Simulation summary

- cubic HfRuFeAl (space group F-43m, cubic): optB86b-vdW electronic density of states near the Fermi level (within about 0.2 eV) 1.015 states/eV per atom, average Fermi velocity 2.489 10⁵ m/s, spin polarization near E_F -55.00 %, largest atomic spin magnetic moment 0.676 Bohr magnetons
- hexagonal NbIrCo (space group P63/mmc, hexagonal), under 4 GPa: HSE06 electronic density of states near the Fermi level (within about 0.2 eV) 0.508 states/eV per atom
- Co2FeAl (space group Fm-3m), -1.2% uniaxial strain along [001]: HSE06 electronic density of states near the Fermi level (within about 0.2 eV) 0.341 states/eV per atom, spin polarization near E_F -17.39 %, largest atomic spin magnetic moment 3.169 Bohr magnetons, energy relative to the unstrained structure 0.725 meV atom⁻¹, applied uniaxial stress (σ > 0 for tension) -2.393 GPa [experiment: CoFe0.5Al0.5 (Pm-3m): ordered moment = 2.68 μB (film, 10 nm, for Fe, 300 K, XMCD sum rules)]
- orthorhombic Ti3Ru (space group Immm, orthorhombic): WC electronic density of states near the Fermi level (within about 0.2 eV) 1.120 states/eV per atom, average Fermi velocity 2.612 10⁵ m/s
- orthorhombic TaNb2MoP4 (space group Pmm2, orthorhombic): r2SCAN+D3(BJ)-ATM electronic density of states near the Fermi level (within about 0.2 eV) 0.312 states/eV per atom
- monoclinic SnAu2Sb (space group Pm, monoclinic): r2SCAN electronic density of states near the Fermi level (within about 0.2 eV) 0.408 states/eV per atom, average Fermi velocity 10.78 10⁵ m/s
- trigonal WVS3Se (space group P3m1, trigonal), (0001) plane strained biaxially by +1.5%, remaining dimensions unchanged: rVV10 electronic density of states near the Fermi level (within about 0.2 eV) 0.342 states/eV per atom, spin polarization near E_F -67.73 %, largest atomic spin magnetic moment 0.797 Bohr magnetons, energy relative to the unstrained structure 6.069 meV atom⁻¹, average in-plane stress (σ_xx + σ_yy)/2 (tensile > 0) 3.293 GPa
- cubic ordered PdGe0.5Si0.5 (space group Fm-3m, cubic): LDA electronic density of states near the Fermi level (within about 0.2 eV) 0.389 states/eV per atom, average Fermi velocity 8.449 10⁵ m/s